Task: estimate the HSE06@PBE result for YAlO$_{3}$ (R-3c).
Answer: calculated band gap 7.0 eV

Q: What does PBE give for a (100) slab of CoNiCu (C2/m) (thickness t = 12.2 Å)?
A: The work function is 5.2 eV.

Q: What does r2SCAN give for Ba2SrHfTi2O9 (Cmmm)?
A: The density is 6.596 g/cm³, the mean distance to the nearest neighbour is 2.148 Å, the lattice constant a is 5.697 Å, the lattice constant b is 17.06 Å, the lattice constant c is 4.044 Å and the mean distance from Ti to its 6 nearest neighbours is 1.996 Å.

Task: estimate the HSE06@PBE result for a (11-20) slab of GaBP$_{2}$ (P3m1) (thickness t = 3.5 Å).
Answer: ionization potential 6.0 eV

Task: estimate the PBEsol result for a (110) slab of AgCuIn$_{4}$ (Cmme) (thickness t = 9.4 Å).
Answer: mean distance to the nearest neighbour 2.698 Å, distance between the film's outermost nuclei 8.068 Å and shortest distance between two atoms 2.459 Å

Task: estimate the PBE result for a (001) slab of YN (Fm-3m) (thickness t = 9.6 Å) (remark: doubtful: it includes the strain energy of another functional's geometry).
Answer: surface energy 0.9 J/m²

Q: What does LDA give for a (100) slab of NbS$_{2}$ (P4$_{2}$/mnm) (thickness t = 6.0 Å)?
A: The work function is 5.4 eV.

Task: estimate the revPBE+D3 result for Ga$_{4}$P$_{2}$NAs (Pm).
Answer: density of states within about 0.4 eV of the Fermi level 0.025 states/eV per atom

Task: estimate the PBEsol result for a neutral Se$_{\mathrm{S}}$ center (site 1 of 3) in Hg$_{8}$S$_{3}$Se$_{3}$Te$_{2}$ (P3m1) (48-atom simulation cell, with respect to the elemental phases) (remark: doubtful: it includes the strain energy of another functional's geometry).
Answer: formation energy 0.1 eV

Q: What does PBE give for W substituting for Nb (site 1 of 2) in NaLiNb2O6 (R3) (1 in 8)?
A: The lattice constant a is 5.402 Å, the lattice constant c is 13.88 Å, the mean distance from the doped site to its 3 nearest neighbours is 1.914 Å and the change in volume per atom is -0.543 %.

Q: What does r2SCAN give for a (11-20) slab of Al$_{2}$Cu (P-3m1) (thickness t = 5.7 Å)?
A: The work function is 4.5 eV.

Q: What does LDA give for a two-dimensional crystal of 3R-MoS$_{2}$ (R3m) (1 layer thick)?
A: The cleavage energy is 0.4 J/m².

Task: estimate the PBE result for the (11-20) surface of HfNbC2 (R-3m) (9.7 Å film).
Answer: surface energy 3.3 J/m²

Q: What does PBEsol give for the (010) surface of FeB-type HfSi (Pnma) (5.6 Å film)?
A: The density of states within about 0.2 eV of the Fermi level is 0.392 states/eV per atom.

Task: estimate the HSE06@PBE result for InAlSb$_{2}$ (R3m).
Answer: calculated band gap 1.1 eV

Q: What does LAK give for LaScNb$_{2}$O$_{8}$ (C2)?
A: The calculated band gap is 3.9 eV.

Task: estimate the PBE+D3(BJ) result for a neutral In$_{\mathrm{Ga}}$ center (site 7 of 7) in InGa$_{7}$Se$_{8}$ (P3m1) (48-site supercell).
Answer: mean outward shift of the defect site's first shell of neighbours 0.139 Å and largest shift of a host atom 0.140 Å

Task: estimate the PBEsol result for GaAl$_{4}$As$_{5}$ (I-4).
Answer: bulk modulus 72 GPa

Task: estimate the rigid-ion Morse (force field) result for a (100) slab of Sr$_{2}$TiSnO$_{6}$ (I4/m) (thickness t = 11.3 Å) (remark: doubtful).
Answer: surface energy 1.7 J/m²

Task: estimate the PBE result for a (111) slab of GdPt$_{3}$ (Pm-3m) (thickness t = 4.7 Å).
Answer: density of states within about 0.2 eV of the Fermi level 1.057 states/eV per atom, spin polarisation near the Fermi level -1.48 % and largest spin moment on one atom 6.925 μB

Q: What does PET-OMat-S (machine-learned potential) give for a Si$_{\mathrm{Sb}}$ center in Al$_{4}$PAs$_{2}$Sb (R3m) (1 out of 4)?
A: The substitution energy is 0.5 eV.

Task: estimate the r2SCAN result for a (0001) slab of MoPb$_{2}$ (P6$_{2}$22) (thickness t = 10.1 Å).
Answer: work function 4.2 eV

Task: estimate the revPBE+D3(BJ) result for GeSiO$_{4}$ (P-42$_{1}$m) (remark: doubtful: it includes the strain energy of another functional's geometry).
Answer: formation energy -2.1 eV per atom

Task: estimate the PBEsol result for a (100) slab of Pd$_{2}$Ni$_{5}$ (C2/m) (thickness t = 4.0 Å).
Answer: net magnetic moment 0.6 μB per atom

Q: What does PBEsol give for LaRu$_{3}$Si$_{2}$ (P6/mmm)?
A: The density of states within about 0.4 eV of the Fermi level is 0.844 states/eV per atom.

Task: estimate the rSCAN result for Ga$_{2}$Al$_{3}$ (Immm).
Answer: density of states within about 0.2 eV of the Fermi level 0.368 states/eV per atom

Task: estimate the MACE-MPA-0 (machine-learned potential) result for Hf$_{4}$ZrN$_{5}$ (I4/mmm).
Answer: bulk modulus 276 GPa

Q: What does MS2 give for a (0001) slab of trigonal Te (P3$_{1}$21) (thickness t = 5.9 Å) (remark: doubtful: it includes the strain energy of another functional's geometry)?
A: The surface energy is 0.3 J/m².

Q: What does HSEsol give for a (11-20) slab of Al$_{5}$P$_{3}$As$_{2}$ (R3m) (thickness t = 5.9 Å) (remark: doubtful: the step to a band edge, which was taken from another method's bands, may not hold here)?
A: The calculated smallest direct gap is 0.915 eV.

Task: estimate the PBEsol result for CaSn$_{3}$Se$_{3}$S (Pm-3m).
Answer: formation energy -0.9 eV per atom

Q: What does HSE06@PBE give for a (10-10) slab of wurtzite InP (P6$_{3}$mc) (thickness t = 10.8 Å)?
A: The calculated band gap is 1.7 eV.
Experimentally, InP (P63mc) has a band gap of 1.42 eV (nanostructure, 300 K, photoluminescence).

Q: What does PBE+D4 give for a (11-20) slab of Ag$_{2}$F (P-3m1) (thickness t = 4.3 Å)?
A: The calculated band gap is 0.0 eV.
In experiments on bulk Ag2F (P-3m1), the band gap is 0 eV (a metal, no gap).